First-principles data

* tetragonal ordered In0.25Ga0.75P0.5Sb0.5 [P-4m2]: PET-OMat-S (machine-learned potential) formation energy per atom -0.2 eV per atom
* PtNiCuAl3 [P3m1]: GGA-PBEsol second-order elastic constant C33 307.4 GPa, second-order elastic constant C44 53.76 GPa, polarization-averaged intraband plasma energy 6.002 eV, ħω_p,ab 6.417 eV, free-carrier plasma energy in the c direction 5.071 eV, product of resistivity and electron mean free path, averaged over directions 12.07 10⁻¹⁶ Ω m²
* tetragonal Ag2CuPS4 [I-4]: GGA-PBEsol reciprocal of the direction-averaged inverse hole effective mass 0.808 m_e, Hill-averaged shear modulus GH 16.02 GPa, Young's modulus (Voigt–Reuss–Hill average) 44.89 GPa, second-order elastic constant C11 97.82 GPa, second-order elastic constant C12 71.10 GPa
* cubic Cs2LiYI6 [Fm-3m]: SevenNet-0 (machine-learned potential) (remark: without LO-TO splitting) highest phonon wavenumber at q = 0 (without LO–TO splitting) 150 cm⁻¹
* AgCu2PSe4 [I-42m]: DFT-LDA (remark: doubtful: it includes the strain energy of another functional's geometry) formation energy per atom -0.1 eV per atom
* trigonal CaLa2Se3 [P-3m1]: GGA-PBEsol electron-phonon resistivity at 300 K 33 μΩ·cm
* tetragonal Li2Cu [I4/mmm]: GGA-PBEsol calculated band-gap energy 0.0 eV
* monoclinic Zr2PbGeS6Se2 [Cm]: PET-OMat-S+D3(BJ) (machine-learned potential) (remark: without LO-TO splitting) highest phonon wavenumber at q = 0 (without LO–TO splitting) 510 cm⁻¹
* orthorhombic ZnAsS [Pmn21]: r2SCAN meta-GGA ρ 5.049 g/cc, mean nearest-neighbour distance 2.293 Å, lattice parameter along the a axis 3.482 Å, lattice constant b 5.151 Å, cell parameter along the c axis 6.320 Å, average distance from the Zn site to its 6 nearest neighbors 2.569 Å
* AlB2-type ZrB2 [P6/mmm]: optB86b-vdW formation energy per atom -1.1 eV per atom [expt.: formation enthalpy -1.071 eV/atom (298 K, vapour pressure)]
* tetragonal ordered K0.5Na0.5InSi [P4mm]: PET-OMat-S (machine-learned potential) formation energy per atom 0.0 eV per atom
* tetragonal CsScO2 [P4/nmm]: vdW-DF-cx average volume per atom 19 Å^3/atom
* rhombohedral RuNi2Ag [R-3m], at the lattice parameters of CoNi2Ag: PBEsol+SOC calculated band-gap energy 0.0 eV
* Nb3Al5As [C2]: r2SCAN meta-GGA average volume per atom 16 Å^3/atom
* orthorhombic TaNb2AsP2 [Imm2]: r2SCAN meta-GGA formation energy per atom -1.0 eV per atom
* trigonal Hf2CoPdGe2 [P3m1]: r²SCAN-L formation energy per atom -0.6 eV per atom
* Mg3V2O8 [Cmce]: MACE-MPA-0 (machine-learned potential) average volume per atom 12 Å^3/atom
* rhombohedral BaTiO3, at a pressure of 15 GPa: PET-OMAD-S (machine-learned potential) average volume per atom 12 Å^3/atom [expt.: BaTiO3 (R3m) at ambient pressure: volume 12.84 Å³/atom (diffraction)]
* rhombohedral Mg3Zn4Se7 [R3m]: GGA-PBEsol formation energy per atom -0.9 eV per atom
* orthorhombic CsAg2I3 [Immm]: r²SCAN+D3(BJ)-ATM+SOC (remark: doubtful) electron band mass 0.27 m_e
* cubic TaRhNi4 [F-43m], biaxial ε∥ = +1.5%, (001) plane: GGA-PBEsol frequency of the lowest Γ-point optical mode (negative values denote imaginary frequencies) 99.31 cm⁻¹
* SnGe5Se5Te [P3m1]: PET-OMAD-S (machine-learned potential) (remark: without LO-TO splitting) highest phonon wavenumber at q = 0 (without LO–TO splitting) 192 cm⁻¹
* rhombohedral InBNP [R3m], at a pressure of 15 GPa: SCAN+rVV10 average volume per atom 13 Å^3/atom
* rhombohedral KAl2NbO6 [R3]: GGA-PBEsol (remark: without LO-TO splitting) highest phonon wavenumber at q = 0 (without LO–TO splitting) 764 cm⁻¹
* orthorhombic Lu2Sc2S3O4 [Amm2]: r2SCAN meta-GGA reciprocal of the direction-averaged inverse hole effective mass 0.765 m_e, highest Gamma-point phonon wavenumber of the calculated cell 575.9 cm⁻¹, mixing enthalpy with respect to Amm2 Lu4S3O4 and Amm2 Sc4S3O4 -1.531 meV/atom
* MnB4 [Pnnm]: rVV10 magnetic moment per atom 0.1 μB per atom
* cubic NiPd3Zn4As4 [P-43m]: r2SCAN meta-GGA density of states within about 0.4 eV of the Fermi energy 0.310 states/eV per atom, highest Gamma-point phonon wavenumber of the calculated cell 231.3 cm⁻¹
* monoclinic Mg2ZrO4 [C2/m]: DFT-LDA average volume per atom 13 Å^3/atom
* tetragonal Pd2Ag2Zn [I4/mmm]: PET-OMat-S (machine-learned potential) frequency of the lowest Γ-point optical mode (negative values denote imaginary frequencies) 83.76 cm⁻¹
* cubic LiTiRhSn [F-43m]: PET-OMAD-S (machine-learned potential) average volume per atom 15 Å^3/atom
* AuCuAl2Te4 [I-42m]: HSE06 hybrid DFT formation energy per atom -0.4 eV per atom
* monoclinic HgZn2SSe2 [Cm]: Stillinger-Weber (force field) Hill-averaged shear modulus GH 27.11 GPa, Young's modulus (Voigt–Reuss–Hill average) 71.96 GPa, polycrystalline Poisson's ratio ν (Hill average) 0.327, longitudinal acoustic velocity (polycrystalline average) 4.144 km s⁻¹, vt (polycrystal) 2.100 km s⁻¹, elastic Debye temperature θD 244.8 K